First-principles data

PBE+D3(BJ) predicts that orthorhombic CsPbBr3 [Pnma] has a theoretical E_gap of 2.82 eV.

GW (G₀W₀@PBE) gives IMgS2Sc [I-4m2, #119] a theoretical E_gap of 3.79 eV.

r²SCAN0 predicts that ordered Si0.5Ge0.5 [P3m1, #156] (+1.5% (0001) biaxial strain, out-of-plane dimension fixed) has a theoretical E_gap of 1.89 eV. Measurements on Si0.5Ge0.5 (alloy, amorphous) find an optical gap of 1.45 eV (film, hydrogenated a-Si,Ge:H, about 50 at.% Ge, glow discharge, Tauc plot).

r²SCAN+rVV10 predicts that Al3NSb2 [P3m1, #156] (-2.4% biaxial strain parallel to (0001)) has a theoretical E_gap of 0.00 eV.

DFT-LDA predicts that beta-gallium monotelluride (remark: doubtful: the gap is so narrow that the bands may be crossed or inverted) has a theoretical E_gap of 0.02 eV. Experiment gives GaTe (P63/mmc) a smallest direct gap of 1.45 eV (film, optical transmission).

r2SCAN meta-GGA gives titanium molybdenum nitride (TiMoN2) [P-6, #174] (uniaxially strained by +1% along [11-20]) a theoretical E_gap of 0.00 eV.

DFT (PBE) predicts that Al2AsGaSb2 [Imm2, #44] has a theoretical E_gap of 0.47 eV.

DFT-LDA predicts that intermetallic AuAg2In3 [Amm2, #38] (uniaxially strained by -2% along [100]) has a theoretical E_gap of 0.00 eV.